Simulation summary

Compound; Symmetry; System; expt.; Theory; Remark; Volume [Å³ per atom]
InGaTe₂; I222, #23; +1.6% biaxial strain in the (001) plane; -; PBE+rVV10L; -; 30.4
Te-I; -; -; volume 34.00 Å³/atom (diffraction); MACE-MPA-0+D3(BJ) (machine-learned potential); doubtful: it relaxed to a cell whose proportions differ from the given one's by over 8%; 30.8
Si₂N₂O; Cmc2₁, #36; +1% uniaxial strain along [001]; unstrained Si2N2O (Cmc21): volume 11.76 Å³/atom (diffraction); PBEsol; -; 12.1
AlInGa₆Sb₈; F-43m, #216; at 1 GPa; -; PET-MAD-S 1.6 (machine-learned potential); -; 29.2
Ti₄ZrN₅; R-3m, #166; -; -; PBEsol; -; 9.8
SnGeSi₂O₈; P1, #1; -; -; r²SCAN; -; 16.7
rock-salt YP; Fm-3m, #225; -; volume 22.69 Å³/atom (diffraction); MACE-MPA-0 (machine-learned potential); -; 22.8
Ti₄IrAg₃; P4/mmm, #123; -; -; PBE; -; 16.9
Fe₂Se₃O₉; P6₃/m, #176; +3% uniaxial strain along [0001]; unstrained Fe2Se3O9 (P63/m): volume 14.04 Å³/atom (293 K, diffraction); r²SCAN; not the ground state; 14.4
Ta; I4/mmm, #139; -; Ta (P-421m): volume 18.44 Å³/atom (295 K, diffraction); PET-OMat-S (machine-learned potential); -; 18.7
Y₂Ga₂AlInN₆; P1, #1; P1 order with 57% unlike pairs; -; r2SCAN+D3(BJ)-ATM; -; 13.6
ZrIr₄Ga; F-43m, #216; -; -; LDA; -; 15.9